Experimentally, Si3N4 (Fd-3m) has a band gap of 4.85 eV (powder, soft X-ray emission and absorption). With DFT-LDA, we obtain for gamma-Si₃N₄ in Fd3̄m, No. 227 a calculated electronic band gap of 3.17 eV. Calculations on L21 Ni₂CuSb with DFT (PBE) yield a calculated electronic band gap of 0.00 eV. Calculations on Zr₂GeSiO₈ in I4̄, No. 82 with HSE06@PBE yield a calculated electronic band gap of 6.20 eV. With HSE06 hybrid DFT, we obtain for ScInGa2O6 in R3 (R3 order with 25% unlike pairs) a calculated electronic band gap of 4.52 eV. Experimentally, GaP0.75As0.25 (alloy, F-43m) has a band gap of 2.12 eV (300 K, indirect, single-crystal epitaxial film, optical measurement). Calculations on Ga₄AsP₃ in P4̄3m, No. 215 with HSE06@PBE yield a calculated electronic band gap of 1.90 eV. Calculations on PtNi₃GeSi₃ in Pm, No. 6 (+3% shear deformation between [010] and [100]) with DFT (PBE) yield a calculated electronic band gap of 0.00 eV. As measured, BeSe (F-43m) has a band gap of 4.2 eV. With GW (G0W0 from PBE), we obtain for wurtzite BeSe in P6₃mc, No. 186 a calculated electronic band gap of 4.40 eV. With optB88-vdW, we obtain for RuCo₂NiSi₈ in Cm, No. 8 a calculated electronic band gap of 0.00 eV. With optB88-vdW, we obtain for InGa2AlO6 in Cm (+1.5% biaxial strain in the (010) plane, other dimensions held) a calculated electronic band gap of 1.70 eV. With DFT (PBEsol), we obtain for an ultrathin sheet of TiZrSe₂Te₂ a calculated electronic band gap of 0.00 eV. Calculations on Cd₂ZnF₆ in P3̄m1, No. 164 with PBE0@PBE yield a calculated electronic band gap of 5.91 eV. With HSE06@PBE, we obtain for KSn₃P₃ in Pnma, No. 62 a calculated electronic band gap of 1.58 eV.